DFT results

1. defect chalcopyrite Ga2Se4Zn in I-4, -1% equibiaxial strain in (001): PET-OMat-S (machine-learned potential) energy relative to the unstrained cell 0.884 meV/atom, mean in-plane stress, positive in tension -0.568 GPa
2. orthorhombic PdRb2Te2 in Immm, -1.5% equibiaxial strain in (001): DFT (LDA) calculated smallest direct gap 1.280 eV
3. AlN in P63/mmc, +1.5% uniaxial strain along [11-20]: MEAM (force field) (remark: without LO-TO splitting) top optical phonon 710 cm⁻¹ [experiment: AlN (F-43m): highest zone-centre phonon = 646 cm⁻¹ (film, infrared spectroscopic ellipsometry)]
4. trigonal C2SiZr in P3m1, +2% strain applied along the [1-100] axis: PET-MAD-S 1.6 (machine-learned potential) energy relative to the unstrained cell 4.297 meV/atom, uniaxial stress, positive in tension 5.053 GPa
5. InS in C2/m, on the lattice of InSe: HSE06@PBE calculated smallest direct gap 1.978 eV [experiment: unstrained InS (orthorhombic, Pnnm): smallest direct gap = 2.58 eV (single crystal, 10 K, optical absorption)]
6. Cs2AgYCl6 in Fm-3m, +1.5% uniaxial strain along [001]: DFT-PBE calculated band gap 3.76 eV
7. S2Sn, isolated sheet: HSE06@PBE electron affinity 4.93 eV
8. triclinic LiNaS4Y2 in P-1, P-1 ordered phase: MACE-MPA-0+D3(BJ) (machine-learned potential) energy of formation -1.98 eV per atom
9. Tl3AsSe3 in R3m: DFT-PBE hole mass (harmonic mean over directions) 0.404 m_e
10. monoclinic O4SiSn in P2_1, under 4.5 GPa: HSE06@PBE calculated band gap 4.10 eV
11. CuTiO2 in R-3m, +3% biaxial strain in the (0001) plane: DFT-PBEsol lattice constant c 17.57 Å, density 5.215 g/cm³, mean distance to the nearest neighbour 1.897 Å, shortest distance from O to its first shell of neighbours 1.849 Å, longest distance from O to its first shell of neighbours 2.041 Å, strain normal to the (0001) plane -1.772 %
12. WC in P63mc, +1.2% biaxial strain in the (0001) plane: MACE-MPA-0 (machine-learned potential) volume 12.2 Å³ per atom [experiment: unstrained WC (P-6m2): volume = 10.38 Å³/atom (300 K, diffraction)]